Computed values

According to DFT-LDA, S2Si in Pa-3, No. 205 has a V/N of 15.4 Å³ per atom. In experiments on S2Si (I-42d), the volume is 21.34 Å³/atom (diffraction). At the PET-OMat-S (machine-learned potential) level, Cu2SnTe3 in Cm, No. 8 (Cm order) shows a V/N of 29.5 Å³ per atom. According to r2SCAN+rVV10, HfPtS3Te in P3m1, No. 156 has a V/N of 23.1 Å³ per atom. According to MACE-MPA-0 (machine-learned potential), Ga2O8SbTa in Cmmm, No. 65 has a V/N of 11.3 Å³ per atom.